First-principles data

CdI2-type magnesium dibromide, nanosheet, 1 ML / PBE+D2 / electron affinity: 2.48 eV
IrSi₂, thin film exposing the (111) face, thickness of about 10 Å, with substitution of the outermost Si by Al / r²SCAN / density of states within about 0.2 eV of the Fermi level: 0.380 states/eV per atom
W2S3Te (space group P3m1) / HSE / theoretical widest gap near the Fermi level: 0.995 eV / theoretical gap between filled and empty levels: 0.995 eV
(112̄0) CoAg surface (space group P6̄m2), film thickness 9.3 Å / GGA-PBEsol / surface energy: 1.20 J/m²
Ti₃SnO₈ (space group C222) / GGA-PBE / mean distance from Ti to its 6 nearest neighbours: 1.978 Å
ordered Mg₀.₅Cd₀.₅Ga₂O₄ (space group F4̄3m), neutral Ga vacancy (VGa), 28-atom supercell / GGA-PBE / largest spin moment on one atom: 0.428 μB
HfSSe (space group P3m1), Ta substituting for Hf (TaHf), on 1 of 9 sublattice sites / GGA-PBE (remark: doubtful) / net spin moment of the cell: 0.478 μB / largest spin moment on one atom: 0.225 μB
TiPdSi2 (space group P21/m), (010) surface, 7.1 Å film / GGA-PBE / mean distance to the nearest neighbour: 2.435 Å / distance between the film's outermost nuclei: 5.626 Å / shortest distance between two atoms: 2.334 Å
(010) CuGaSeTe surface (space group Cc), film thickness 4.2 Å / GGA-PBE / mean distance to the nearest neighbour: 2.425 Å / distance between the film's outermost nuclei: 2.641 Å / shortest distance between two atoms: 2.359 Å
2H-plumbous iodide (space group P3̄m1) / r2SCAN+rVV10 / theoretical smallest direct gap: 2.528 eV [measured: band gap = 2.55 eV]
SnSb₂Te₄ (space group R3̄m) / rev-vdW-DF2 / volume: 32.6 Å³ per atom [measured: volume = 31.94 Å³/atom (diffraction)]
rock-salt yttrium(III) nitride (space group Fm3̄m) / GGA-PBE / longitudinal speed of sound in a polycrystal: 7.442 km/s / transverse speed of sound in a polycrystal: 4.570 km/s / elastic Debye temperature: 612.4 K
(0001) ω-zirconium surface, film thickness 5.2 Å / GGA-PBE / work function: 3.74 eV [measured: Zr (phase not stated): work function = 4.13 eV (Richardson plot, A = 330 A/cm2/K2, thermionic emission)]
ordered Ta₀.₈Nb₀.₂C (space group C2/m) / GGA-PBE / shortest distance between two atoms: 2.216 Å
AgZn3 (space group P-6m2), (11-20) surface, 7.2 Å film / GGA-PBE / surface energy: 0.79 J/m²
Sb₆STe₈ (space group C2/m), nanosheet, 2 ML / PBE+D3(BJ) / mean electron mass: 0.10 electron masses
VNiSi (space group F4̄3m) / MACE-MPA-0 (machine-learned potential) (remark: without LO-TO splitting) / top optical phonon: 309 cm⁻¹
Hf4CN (space group Cmmm) / r²SCAN / lattice constant a: 7.562 Å / lattice constant b: 7.578 Å / lattice constant c: 3.292 Å
WAu7 (space group Im-3m) / GGA-PBE / density: 18.36 g/cm³ / mean distance to the nearest neighbour: 2.842 Å / lattice constant a: 6.563 Å / mean distance from W to its 8 nearest neighbours: 2.842 Å / mean distance from Au to its 8 nearest neighbours: 2.842 Å
Pt₂Si (diplatinum silicide) (space group Pnma), (010)-oriented surface, film thickness 5.5 Å / GGA-PBEsol (remark: doubtful) / density of states within about 0.2 eV of the Fermi level: 0.344 states/eV per atom
PtPdSi₂ (space group Pmc2₁) / LDA / density of states within about 0.4 eV of the Fermi level: 0.248 states/eV per atom
Na3Bi (space group Fm-3m), (110) surface, 8.1 Å film / LDA (remark: doubtful: it includes the strain energy of another functional's geometry) / surface energy: 0.49 J/m²
Li₂BaMgAsPO₈ (space group P3) / MACE-MPA-0 (machine-learned potential) / shear modulus (Hill average): 50.49 GPa / Young's modulus (Hill average): 126.1 GPa / highest zone-centre vibration of the computed cell: 986.5 cm⁻¹ / energy of mixing from Li2BaMgP2O8 and Li2BaMgAs2O8 in the P-3 structure: 2.761 meV/atom / Poisson's ratio (Hill average): 0.249 / longitudinal speed of sound in a polycrystal: 6.116 km/s
(100) RuNiSi₂ surface (space group P2₁), film thickness 9.1 Å / optB88-vdW / work function: 4.47 eV
Ta₂TiVSe₈ (space group C2/m) / GGA-PBE (remark: doubtful: it includes the strain energy of another functional's geometry) / energy of formation: -0.70 eV per atom
wurtzite zinc monoxide / GGA-PBE / theoretical widest gap near the Fermi level: 0.762 eV / theoretical gap between filled and empty levels: 0.762 eV [measured: band gap = 3.2 eV (wurtzite)]
(100) α-cristobalite-like carbon dioxide surface, film thickness 8.2 Å / GGA-PBE / electron affinity: 4.36 eV
AlGaNP (space group R3m), Si substituting for P (SiP), on 1 of 7 sublattice sites / HSE06+D4 / theoretical gap between filled and empty levels: 0.000 eV
Mo₂Si₃C₅ (space group R3m), In substituting for Si (InSi) (site 3 of 3), on 1 of 12 sublattice sites / AM05 / density of states within about 0.4 eV of the Fermi level: 0.343 states/eV per atom
(112̄0) wurtzite aluminium arsenide surface, film thickness 6.0 Å / RPBE+D3 / electron affinity: 4.36 eV [measured: AlAs (zincblende, F-43m): electron affinity = 3.5 eV (298 K)]
rutile germanium(IV) oxide (space group P4₂/mnm), neutral H interstitial (Hᵢ), Ge-rich environment, 24 atoms per supercell / GGA-PBEsol / defect formation energy: 1.61 eV
Zn₁₂SeSTe₁₀ (space group P1) / r²SCAN / mean electron mass: 0.12 electron masses